compound, symmetry, functional, result, expt.
osmium tetraoxide, C2/c, DFT (r2SCAN), unit-cell edge length a 9.418 Å; cell length b 4.473 Å; lattice parameter c 8.562 Å; lattice angle β 116.48 degrees, -
Ni3Ti-type ZrPd3, -, rev-vdW-DF2, volume 16.0 Å^3/atom, volume 15.74 Å³/atom (diffraction)
BaMnO3, P63mc, vdW-DF2, spin contribution to the Mn magnetic moment 2.26 μB, "BaMnO3 (hexagonal, P63/mmc): ordered moment 3 μB (for Mn, 1.8 K)"
orthorhombic tritantalum pentanitride, -, vdW-DF2, ΔHf -1.17 eV/atom, "formation enthalpy -849.8 kJ/mol (powder, high-temperature oxide melt drop solution calorimetry)"
L21-Ni2TiAl, -, "MACE-MPA-0 (a learned potential that was trained on PBE), at its own relaxed structure and not DFT's", volume 12.7 Å^3/atom, -
cerium tetraboride, P4/mbm, DFT (PBE), volume 10.5 Å^3/atom, volume 10.62 Å³/atom (diffraction)
CsLaP4O12, P21, B3LYP, calculated electronic band gap 7.34 eV, -
MoSi2-type OsAl2, -, DFT (r2SCAN), unit-cell edge length a 3.154 Å; lattice parameter c 8.304 Å, "a = 3.162, c = 8.302 Å"
B3 aluminum monophosphide, -, OFR2, calculated electronic band gap 1.68 eV, "band gap 2.45 eV (300 K, indirect)"
δ-titanium(II) hydride, -, r2SCAN+D3, ΔHf -0.58 eV/atom, "formation enthalpy -140 kJ/mol, or -0.483 eV per atom"
GdCd4O(BO3)3, Cm, revPBE+D3, unit-cell edge length a 7.977 Å; cell length b 15.812 Å; lattice parameter c 3.541 Å; lattice angle β 100.03 degrees, -
Rb3Nb2AsSe11, Cc, MS2, volume 30.2 Å^3/atom, volume 29.12 Å³/atom (diffraction)
CsCu2I3, Cmcm, LAK, calculated lowest direct bandgap 2.30 eV, -
zincblende cadmium(II) selenide, -, PBE0, volume 28.9 Å^3/atom, CdSe (P63mc): volume 28.05 Å³/atom (diffraction)
CeIr2, Fd-3m, OFR2, net spin moment 0.00 μB/atom, -
Heusler Ni2ZrAl, -, vdW-DF2, net spin moment 0.00 μB/atom, -